Formula  Space group  System  Method  Remark  Result  experiment
AuCuO2  R-3m, #166  -  DFT (PBEsol)  -  electronic density of states near the Fermi level (within about 0.2 eV) 0.477 states/eV per atom; ⟨vF⟩ 3.349 10⁵ m/s  -
Ti5TaC4Si2  P-3m1, #164  +6.75% shear strain between [1-100] and [11-20]  DFT-LDA  -  average distance from each atom to its closest neighbor 2.158 Å; min. Ta–1NN distance 2.171 Å; longest Ta bond length in the first coordination shell 2.223 Å  -
OsMg2H6  Fm-3m, #225  +2% biaxial strain in the (111) plane  optB88-vdW  -  mean atomic volume 8 Å3/atom  -
spinel MnO2  -  -  DFT (PBEsol)  not the ground state  mean atomic volume 11 Å3/atom  MnO2 (P42/mnm): volume 9.26 Å³/atom (diffraction)
H2O  P42nm, #102  +1.2% uniaxial strain along [001]  GLLB-SC  -  electron band mass 0.51 m₀  -
Cu2PI  P3m1  -  PBE+D3(BJ)  -  enthalpy of formation 0.1 eV atom⁻¹  -
AlBSb2  R3m  -  DFT (PBE)  -  enthalpy of formation 0.3 eV atom⁻¹  -
Sn4GeSi3  R3m, #160  +0.5% biaxial strain in the (0001) plane  GFN1-xTB (tight binding)  -  E_strain 0.123 meV atom⁻¹; average in-plane normal stress (+ tensile, − compressive) 0.295 GPa  -
MnS  I-4m2, #119  +2% biaxial strain in the (001) plane, other dimensions held  DFT (PBE)  -  average distance from each atom to its closest neighbor 2.409 Å; min. S–1NN distance 2.409 Å; longest S bond length in the first coordination shell 2.409 Å  -
Pb4Se3Te  P4mm, #99  -  rev-vdW-DF2  doubtful: the gap is so narrow that the bands may be inverted  hole eff. mass (directional harmonic avg.) 0.229 m₀  -
SnSi4C2Ge3  Cm, #8  +2% uniaxial strain along [001], other dimensions held  SevenNet-l3i5 (machine-learned potential)  -  E_strain 3.521 meV atom⁻¹; uniaxial stress (tension positive) 3.152 GPa  -
HfGe  P-3m1, #164  -  WC  -  calculated energy gap 0.0 eV  HfGe (Pnma): band gap 0 eV (metallic, no gap)
Mo2W2S3Se5  Cm, #8  +2% biaxial strain in the (100) plane  GFN1-xTB (tight binding)  -  electron band mass 0.72 m₀  -
Nb4HfC2N3  R3m, #160  +1.6% biaxial strain in the (0001) plane  DFT (PBEsol)  -  mean atomic volume 11 Å3/atom  -
TaScLa2O7  Cmmm, #65  on the lattice of La2LuTaO7  r2SCAN meta-GGA  -  average distance from each atom to its closest neighbor 2.151 Å; mean distance between the scandium site and the 8 closest atoms 2.477 Å  -
Na2ZnSi2O6  Fdd2  +2.25% uniaxial strain along [010], other dimensions held  DFT (PBE)  doubtful  hole eff. mass (directional harmonic avg.) 6.293 m₀  -
SnSiGe2  P3m1  +1.6% biaxial strain in the (0001) plane, other dimensions held  PET-OMat-S (machine-learned potential)  -  E_strain 5.167 meV atom⁻¹; average in-plane normal stress (+ tensile, − compressive) 1.968 GPa  -
FeMnNb2  P4/mmm, #123  -  MACE-MPA-0 (machine-learned potential)  -  C44 63.47 GPa; νH 0.348; polycrystalline longitudinal sound velocity 5.944 km s⁻¹; polycrystalline transverse sound velocity 2.866 km s⁻¹; Debye temperature from elastic constants 394.2 K  -
In2Al5As7  I-4m2  +3% biaxial strain in the (110) plane, other dimensions held  DFT (PBEsol)  -  hole eff. mass (directional harmonic avg.) 0.117 m₀; E_strain 19.02 meV atom⁻¹; average in-plane normal stress (+ tensile, − compressive) 3.941 GPa  -
SnSi3  Fmm2  +3% uniaxial strain along [001], other dimensions held  DFT (PBEsol)  without LO-TO splitting  ω_max(Γ) 456 cm^-1  -
CdI2-type HfSe2  -  +0.75% biaxial strain in the (0001) plane  PBE+D3(BJ)  -  mean atomic volume 24 Å3/atom  -
LaYAl2O6  P4/mmm  +0.8% uniaxial strain along [001]  PBE0@PBE  -  calculated energy gap 5.5 eV  -
LaLuCu2O4  C2/m  -  SevenNet-0 (machine-learned potential)  -  softest optical mode frequency at q = 0 (negative if unstable) 66.78 cm^-1  -
SnGe2S3  Immm, #71  -  DFT-LDA  doubtful: the gap is so narrow that the bands may be crossed or inverted  calculated smallest valence-to-conduction band gap at the same k-point 0.015 eV  -